Computed values

SCAN gives AlGaN₂ (space group #156) (uniaxially strained by -2.4% along [0001]) an orientationally averaged effective hole mass (harmonic average) of 0.842 m_0, a total energy per atom referenced to zero strain of 7.349 meV atom⁻¹ and a σ (uniaxial, tension positive) of -8.359 GPa. DFT-LDA gives C₆H₄BCl₃N₂Te (space group #12) (remark: doubtful) an orientationally averaged effective hole mass (harmonic average) of 1.647 m_0. DFT (PBEsol) gives Rb2PbBr2I2 (space group I4/mmm) an orientationally averaged effective hole mass (harmonic average) of 0.291 m_0. DFT-LDA gives alpha-BeI2 (space group Ibam) an orientationally averaged effective hole mass (harmonic average) of 2.221 m_0. r2SCAN meta-GGA predicts that Rb₃SiTe₃ (space group #12) has an orientationally averaged effective hole mass (harmonic average) of 0.961 m_0, a GH of 8.72 GPa, a Hill-averaged Young's modulus of 21.80 GPa, a Poisson's ratio from the Hill-averaged bulk and shear moduli of 0.251 and a polycrystalline longitudinal sound velocity of 2.626 km/s. DFT (PBEsol) gives Br₂LiO₄Sb₃ (space group #38) ((100) biaxial strain, ε∥ = +2%, ε⊥ = 0) an orientationally averaged effective hole mass (harmonic average) of 0.922 m_0, a total energy per atom referenced to zero strain of 5.321 meV atom⁻¹ and a mean in-plane stress σ∥ (positive = tensile) of 2.327 GPa. r2SCAN meta-GGA predicts that Hg₃Sb₄Sc₂ (space group #215) (uniaxially strained by +1.2% along [110]) has an orientationally averaged effective hole mass (harmonic average) of 0.137 m_0, a total energy per atom referenced to zero strain of 0.525 meV atom⁻¹ and a σ (uniaxial, tension positive) of 0.457 GPa. r2SCAN+D3(BJ) predicts that C6H6N2O4Se (space group Cc) (remark: doubtful) has an orientationally averaged effective hole mass (harmonic average) of 2.650 m_0. r2SCAN+D4 gives AlLaO₆P₂ (space group #166) (at a pressure of 5 GPa) (remark: doubtful) an orientationally averaged effective hole mass (harmonic average) of 2.836 m_0. BEEF-vdW gives CsRbH2Cl4 (space group I422) (at 0.5 GPa) (remark: doubtful) an orientationally averaged effective hole mass (harmonic average) of 1.644 m_0. r2SCAN meta-GGA predicts that Cu₂K₂STe (space group #38) (lattice fixed to that of Rb₂Cu₂STe) (remark: doubtful) has an orientationally averaged effective hole mass (harmonic average) of 0.604 m_0. r2SCAN meta-GGA gives BAlPSb (space group I212121) an orientationally averaged effective hole mass (harmonic average) of 0.254 m_0 and a ΔE vs. P4̄m2 order of -27.26 meV atom⁻¹. DFT (PBEsol) gives AgCs₄Li₃Te₈Ti₂ (space group #5) ((001) biaxial strain, ε∥ = +2%, ε⊥ = 0) an orientationally averaged effective hole mass (harmonic average) of 0.751 m_0, a total energy per atom referenced to zero strain of 2.970 meV atom⁻¹ and a mean in-plane stress σ∥ (positive = tensile) of 0.700 GPa. r2SCAN+D3(BJ) predicts that In₂Se₅ (space group #9) (under uniaxial strain of -3% in the [100] direction, other dimensions fixed) has an orientationally averaged effective hole mass (harmonic average) of 1.090 m_0, a total energy per atom referenced to zero strain of 4.740 meV atom⁻¹ and a σ (uniaxial, tension positive) of -1.824 GPa. DFT (PBEsol) predicts that AlIn₄P₄Sb (space group #44) (at a pressure of 4 GPa) (remark: doubtful) has an orientationally averaged effective hole mass (harmonic average) of 0.164 m_0. HSE06 hybrid DFT predicts that Cs₃NbO₄ (space group #44) (remark: doubtful) has an orientationally averaged effective hole mass (harmonic average) of 5.171 m_0. r2SCAN+D3(BJ) predicts that SbSc₃Se₂Te₄ (space group #6) (remark: doubtful) has an orientationally averaged effective hole mass (harmonic average) of 0.797 m_0. rev-vdW-DF2 predicts that Ca₂Cl₂OS (space group #5) (remark: doubtful) has an orientationally averaged effective hole mass (harmonic average) of 1.674 m_0. r2SCAN meta-GGA predicts that Ge₂NbO₁₄Sc₃Sr₃ (space group #150) has an orientationally averaged effective hole mass (harmonic average) of 2.184 m_0. r2SCAN meta-GGA gives Ba3SrPd4Te4 (space group C2) (remark: doubtful) an orientationally averaged effective hole mass (harmonic average) of 0.255 m_0. r2SCAN meta-GGA predicts that AlNbO₄ (aluminum niobate) (space group #13) (remark: doubtful) has an orientationally averaged effective hole mass (harmonic average) of 2.019 m_0. rVV10 gives Kr (krypton) (space group #194) an orientationally averaged effective hole mass (harmonic average) of 1.756 m_0, a GH of 2.81 GPa, a Hill-averaged Young's modulus of 7.22 GPa, a second-order elastic constant C11 of 9.65 GPa and a second-order elastic constant C12 of 4.30 GPa. DFT (PBEsol) predicts that AlLiSe₄Sn (space group #82) has an orientationally averaged effective hole mass (harmonic average) of 0.413 m_0 and a median energy of optical transitions of 4.816 eV. rev-vdW-DF2 gives WSe₂ (tungsten diselenide) (space group #187) (-1.5% (0001) biaxial strain) (remark: doubtful) an orientationally averaged effective hole mass (harmonic average) of 0.626 m_0. When WSe2 (single layer, P63/mmc) is measured, the hole mass is 0.54 m_e (monolayer, film, ARPES). r2SCAN meta-GGA predicts that Mg₅Se₆Sr (space group #12) has an orientationally averaged effective hole mass (harmonic average) of 0.421 m_0. DFT (PBEsol) gives BeLi₂Se₄Sn (space group #82) (at a pressure of 0.5 GPa) an orientationally averaged effective hole mass (harmonic average) of 0.500 m_0. MN12-SX predicts that MgO₆Sc₂Si (space group #148) (remark: doubtful) has an orientationally averaged effective hole mass (harmonic average) of 1.104 m_0. rev-vdW-DF2 predicts that As₅S₃SbSe₆ (space group #8) (remark: doubtful: the gap is so narrow that the bands may be inverted) has an orientationally averaged effective hole mass (harmonic average) of 0.219 m_0. r2SCAN+D3(BJ) gives GeO₈Si₃ (space group #121) an orientationally averaged effective hole mass (harmonic average) of 2.504 m_0. r2SCAN+D3(BJ) predicts that CTe2 (space group Pbcn) (remark: doubtful) has an orientationally averaged effective hole mass (harmonic average) of 0.396 m_0. DFT-LDA gives Al₄CdSb₄Se (space group #160) (under uniaxial strain of +2.4% in the [112̄0] direction, other dimensions fixed) an orientationally averaged effective hole mass (harmonic average) of 0.167 m_0. DFT-LDA predicts that 2H-WTe2 (space group P63/mmc) (at 3 GPa) has an orientationally averaged effective hole mass (harmonic average) of 1.235 m_0 and a median energy of optical transitions of 3.305 eV.